Calculations on MgSc2HfTe6 [P-31m] with r2SCANh yield a ΔEf of -1.25 eV per atom.

With r²SCAN, we obtain for Sc₁₅Zr₂₁B₄C₃₆ [P4mm] a ΔEf of -0.83 eV per atom.

Calculations on W₂CoGa [P4/nmm] with r²SCAN yield a ΔEf of 0.06 eV per atom.

With r2SCAN+rVV10, we obtain for NaLi₂Mg₆Ga₃Te₁₂ [P1] a ΔEf of -0.80 eV per atom.

Calculations on PbCdTeO6 [P312] with r2SCAN+rVV10 yield a ΔEf of -1.16 eV per atom.

Calculations on Bi₈Ga₁₅IrO₃₆ [P2] with r2SCANh yield a ΔEf of -1.78 eV per atom.

With r2SCANh, we obtain for Bi₁₂In₁₉IrO₄₈ [P1] a ΔEf of -1.49 eV per atom.

Calculations on Pa2O4F [R-3m] with r²SCAN yield a ΔEf of -3.92 eV per atom.

With r2SCAN+rVV10, we obtain for As6S5 [P1] (no spin) a ΔEf of -0.13 eV per atom.

Calculations on LaCo₂Al₉ [I4₁/amd] with r²SCAN yield a ΔEf of -0.39 eV per atom.

Calculations on SrCdO₂ [R3̄m] with HSE yield a ΔEf of -1.78 eV per atom.

With r²SCAN, we obtain for Rb₂TiO₃ [Cmcm] a ΔEf of -2.60 eV per atom.

Calculations on Fe2RuRh3Sn2 [Pn-3m] with r²SCAN yield a ΔEf of -0.29 eV per atom.

Calculations on AgReO4 [I41/a] with r2SCAN+rVV10 yield a ΔEf of -1.43 eV per atom. In experiments on it, the formation enthalpy is -735.8 kJ/mol (evaluated thermochemical data).

Calculations on Sc₆Ge₇Br₁₄Cl₁₈ [P3] with r2SCAN+rVV10 yield a ΔEf of -1.58 eV per atom.

With r²SCAN, we obtain for Zn₄Ta₃NF₂₀ [C2/m] a ΔEf of -2.96 eV per atom.

Calculations on Ti₁₃P₂S₂₇ [P1] with HSE06+D3 yield a ΔEf of -1.32 eV per atom.

Calculations on Tm₂BeO₄ [Pnma] with r²SCAN yield a ΔEf of -3.67 eV per atom.

Calculations on Rb₃NbO₄ [Pnma] with r²SCAN yield a ΔEf of -2.36 eV per atom.

With GGA-PBEsol, we obtain for MgIrGa [Pnma] a ΔEf of -0.42 eV per atom.

Calculations on Y₂SeS₂ [Pnma] with HSE06+D3 yield a ΔEf of -2.40 eV per atom.

With r2SCAN+U, we obtain for Bi14Mg3Ni5As2O48 [P2] a ΔEf of -1.25 eV per atom.

With r²SCAN, we obtain for Zr₈O₃N [C2/m] a ΔEf of -1.78 eV per atom.

With r2SCAN+rVV10, we obtain for ScGaO3 [C2/m] a ΔEf of -3.02 eV per atom.